DFT results

- Cd4SSe2Te [P-4m2], +0.5% uniaxial strain parallel to [001]: r²SCAN volume per atom 29.5 Å³ per atom
- TiCu5 [F-43m], +1.5% uniaxial strain along [110]: r²SCAN volume per atom 12.6 Å³ per atom
- SnAlAgSe4 [I-4]: PET-OMAD-S (machine-learned potential) volume per atom 26.2 Å³ per atom
- trilead tetraoxide [Pbam], -0.5% isotropic strain within the (001) plane: HSE06 volume per atom 17.3 Å³ per atom; vs experimental value: unstrained Pb3O4 (P42/mbc): volume = 18.20 Å³/atom (293 K, diffraction)
- α-silver aluminium oxide: MACE-MPA-0 (machine-learned potential) volume per atom 11.5 Å³ per atom; vs experimental value: AgAlO2 (P63/mmc): volume = 11.09 Å³/atom (diffraction)
- SC16 gallium monoarsenide, +2% uniaxial strain parallel to [110]: MACE-MPA-0 (machine-learned potential) volume per atom 22.3 Å³ per atom; vs experimental value: unstrained GaAs (F-43m): volume = 22.59 Å³/atom (diffraction)
- Ni2CoMnB4 [Pm]: PET-OMat-S (machine-learned potential) volume per atom 8.0 Å³ per atom
- TiZrS3Se [Cm]: rev-vdW-DF2 volume per atom 21.4 Å³ per atom
- V5Ru3 [P4/mmm]: HSE06 volume per atom 13.0 Å³ per atom
- Fe7CoB4 [Amm2]: PET-OMat-S (machine-learned potential) volume per atom 9.0 Å³ per atom
- SbI3Cl8 [P-1]: PET-OMat-S+D3(BJ) (machine-learned potential) volume per atom 31.7 Å³ per atom; vs experimental value: volume = 31.29 Å³/atom (diffraction)
- Cr3Ir13 [Amm2]: r²SCAN volume per atom 14.0 Å³ per atom